HSE06 predicts that Ga2Al2B3As7 (R3m) (+3% biaxial strain in the (0001) plane) has a volume per atom of 19.7 Å3/atom.
Experiment gives C4H4N8 (P21/c) at ambient pressure a volume of 10.18 Å³/atom (100 K, diffraction). rVV10 gives C4H4N8 (P21/c) (at 4 GPa) a volume per atom of 8.7 Å3/atom.
HSE06 gives SrZnSi (P-6m2) a volume per atom of 24.3 Å3/atom.
SOGGA gives NiIrCu6 (P4/mmm) (+2% biaxial strain in the (001) plane) a volume per atom of 11.5 Å3/atom.
When MnCoP (Pnma) is measured, the volume is 11.63 Å³/atom (diffraction). PBEsol predicts that MnCoP (P-62m) has a volume per atom of 10.8 Å3/atom.
Experiment gives C6H10Cl4N4Pt (P-1) at ambient pressure a volume of 12.15 Å³/atom (293 K, diffraction). MACE-MPA-0+D3(BJ) (machine-learned potential) predicts that C6H10Cl4N4Pt (P-1) (at 6 GPa) (remark: doubtful: it relaxed to a cell whose proportions differ from the given one's by over 8%) has a volume per atom of 10.2 Å3/atom.
EAM (force field) gives FeCoPtNi (P2/m) a volume per atom of 11.6 Å3/atom.
HISS gives Ni2AgIn4 (R-3m) a volume per atom of 19.8 Å3/atom.